Simulation summary

Ba₃P₃O₁₀Cl (Pca2₁); HSE06+D3; unit cell dimension a: 14.114 angstrom; lattice constant b: 5.544 angstrom; lattice constant c: 14.073 angstrom [experiment: a = 14.277, b = 5.597, c = 14.159 Å (293 K, diffraction, on the paper's own axes)]